First-principles data

Experimentally, CdGeP2 (I-42d) has a volume of 22.15 Å³/atom (diffraction). Calculations on chalcopyrite cadmium germanium diphosphide with r2SCAN+rVV10 yield a volume of 22.2 Å³ per atom.
With r2SCAN+rVV10, we obtain for BaAu2GeSe4 in I222 a volume of 27.5 Å³ per atom.
With r2SCAN+rVV10, we obtain for MnSbO4 in I41md a volume of 10.9 Å³ per atom.
With r2SCAN+rVV10, we obtain for KCrH3 in Pm-3m a volume of 11.6 Å³ per atom.